Calculated properties

Compound & Space group & System & Functional & Remark & Result & measured \\
\hline
Cd₅S₄Se & Imm2, no. 44 & - & GGA-PBEsol & - & conduction-band effective mass 0.10 m_e & - \\
HgS (mercury sulfide) & P6₃mc, no. 186 & - & PET-OMat-S (machine-learned potential) & - & volume 27.0 Å³ per atom & HgS (F-43m): volume = 25.05 Å³/atom (diffraction) \\
Co₂RuSi₆ & P3̄m1, no. 164 & under uniaxial strain of +1.5% in the [0001] direction & GGA-PBE & - & calculated energy gap 0.00 eV & - \\
BiNbLi₂O₆ & R3, no. 146 & - & GGA-PBE & - & compression modulus 63 GPa & - \\
TiHfSi₄ & Amm2, no. 38 & under uniaxial strain of +0.75% in the [100] direction & PET-OMat-S (machine-learned potential) & - & volume 15.5 Å³ per atom & - \\
PtCo₃Si₄ & R3, no. 146 & - & r²SCAN+rVV10 & - & near-Fermi-level density of states (DOS, window half-width ≈ 0.2 eV) 0.410 states/eV per atom & - \\
TiCo2Ga & P4/mmm & - & MACE-MPA-0 (machine-learned potential) & - & shear modulus (VRH average) 73.84 GPa; modulus of elasticity (Hill average) 193.9 GPa; elastic stiffness coefficient c11 257.9 GPa; elastic stiffness coefficient c12 97.46 GPa; elastic stiffness coefficient c13 156.6 GPa; elastic stiffness coefficient c33 223.6 GPa & - \\
Ru₃PbO₈ & C2/m, no. 12 & - & GFN1-xTB (tight binding) & - & shear modulus (VRH average) 58.35 GPa; modulus of elasticity (Hill average) 152.2 GPa; ν_VRH 0.305; polycrystalline longitudinal elastic wave velocity v_l 5.269 km s⁻¹; transverse wave speed c_T in a polycrystalline solid 2.793 km s⁻¹; θ_D from elastic constants 408.1 K & - \\
AlGa₅P₃As₃ & Pmm2, no. 25 & +2% axial strain along [001] at fixed cross-section & HSE06@PBE & - & calculated direct gap E_g,dir 1.946 eV & - \\
Cd₆SeTe₅ & P2/m, no. 10 & - & r²SCAN & - & E_form -0.43 eV per atom & - \\
H₄CoO₂BrCl & Cm, no. 8 & in the ferromagnetic phase & GGA-PBE & - & volume 14.4 Å³ per atom & - \\
Cu₂O (cuprous oxide) & Pn3̄m, no. 224 & biaxial ε_∥ = +1.5%, (001) plane & GW (G0W0@PBE) & - & calculated energy gap 0.98 eV & unstrained Cu2O (cuprite, Pn-3m): band gap = 2.2 eV \\
Ag₃VO₄ (silver orthovanadate) & C2/c, no. 15 & biaxial ε_∥ = -0.75%, (001) plane & GGA-PBEsol & - & hole conductivity effective mass (directional harmonic mean) 1.092 m_e; E(ε) − E(0) 0.264 meV/atom; half-trace of the in-plane stress tensor (compression negative) -0.412 GPa & - \\
3C-silicon carbide & - & under uniaxial strain of +1.2% in the [001] direction & GGA-PBEsol & - & conduction-band effective mass 0.29 m_e & unstrained SiC (zincblende, F-43m): electron mass = 0.31 m_e \\
CuBiSeO & P4/nmm, no. 129 & -3% biaxial strain parallel to (110), zero out-of-plane strain & GGA-PBEsol & - & conduction-band effective mass 0.19 m_e & - \\
Ca2BeF6 & Immm & - & SevenNet-0 (machine-learned potential) & without LO-TO splitting & highest-frequency Γ mode without LO–TO splitting 474 cm^-1 & - \\